Calculated properties

Q: What does MACE-MPA-0 (machine-learned potential) give for Hf5NbN6 [C2/m, No. 12]?
A: The bulk elastic modulus is 278 GPa.

Task: estimate the GGA-PBEsol result for BaSr2Ti3O9 [P4/mmm, No. 123] (+3% uniaxial strain along [110]).
Answer: electron band mass 0.55 m0

Q: What does HSE give for MgCd3S2Se2 [Amm2] (-1.2% biaxial strain in the (010) plane)?
A: The calculated minimum direct energy gap is 2.225 eV.

Q: What does GGA-PBEsol give for Li3FeN2 [Ibam, No. 72] (+1.2% uniaxial strain along [010])?
A: The longest center-to-vertex distance in the N coordination polyhedron is 2.152 Å and the mean lateral strain ε_lat is -0.083 %.

Task: estimate the GGA-PBEsol result for ordered Na0.5Li0.5NbO3 [R3, No. 146].
Answer: calculated minimum direct energy gap 3.246 eV

Q: What does GGA-PBE give for CsCl-type AuMg?
A: The a-axis length is 3.303 Å, the ρ is 10.20 g/cm^3 and the avg. NN distance rNN is 2.860 Å.
As measured, AuMg (Pm-3m) has a = 3.259 Å (CsCl type).

Q: What does GLLB-SC give for Ge2Bi2Te5 [Cm, No. 8]?
A: The hole effective mass (harmonic mean over directions) is 0.279 m0.

Q: What does MACE-MPA-0 (machine-learned potential) give for Cd2Mn2O7 [Fd-3m, No. 227]?
A: The minimum optical phonon frequency ω_min at the Γ point (imaginary modes negative) is 65.35 cm^-1.

Task: estimate the GGA-PBE result for B2 PdTi.
Answer: DOS within ~0.2 eV of EF 1.613 states/eV per atom, average band velocity magnitude at EF 3.431 10⁵ m/s, elastic modulus C11 122.9 GPa, elastic modulus C12 168.0 GPa and elastic modulus C44 45.51 GPa

Q: What does GFN1-xTB (tight binding) give for ordered AlP0.25As0.75 [Amm2, No. 38]?
A: The volume is 21.5 Å3/atom.

Q: What does r²SCAN give for ordered Ga0.5Al1.5O3 [Cm, No. 8]?
A: The formation energy from the elements is -3.04 eV atom⁻¹.

Q: What does GGA-PBE give for Li2TaOsO6 [R3, No. 146] (-1.2% biaxial strain in the (0001) plane)?
A: The DOS within ~0.2 eV of EF is 0.258 states/eV per atom, the spin polarization ratio near the Fermi energy is 31.89 %, the highest spin magnetic moment among all atomic sites is 1.827 Bohr magnetons, the strain energy per atom is 2.435 meV atom⁻¹ and the mean in-plane stress σ∥ (positive = tensile) is -2.727 GPa.

Q: What does GW (G0W0 from PBE) give for La2O3 [P6/mmm] (started as P-62m)?
A: The calculated band gap is 2.67 eV.
Experiment gives La2O3 (P-3m1) a band gap of 5.5 eV (optical edge).

Q: What does GGA-PBE give for ordered WGe0.5Si1.5 [Cm, No. 8]?
A: The minimum first-shell coordination distance d_min of Ge is 2.641 Å and the longest center-to-vertex distance in the Ge coordination polyhedron is 2.696 Å.

Task: estimate the LDA (VWN) result for YSc2N3 [P-3m1, No. 164].
Answer: calculated band gap 0.00 eV

Task: estimate the SCAN result for ClF3 [Cmc21, No. 36].
Answer: hole effective mass (harmonic mean over directions) 4.068 m0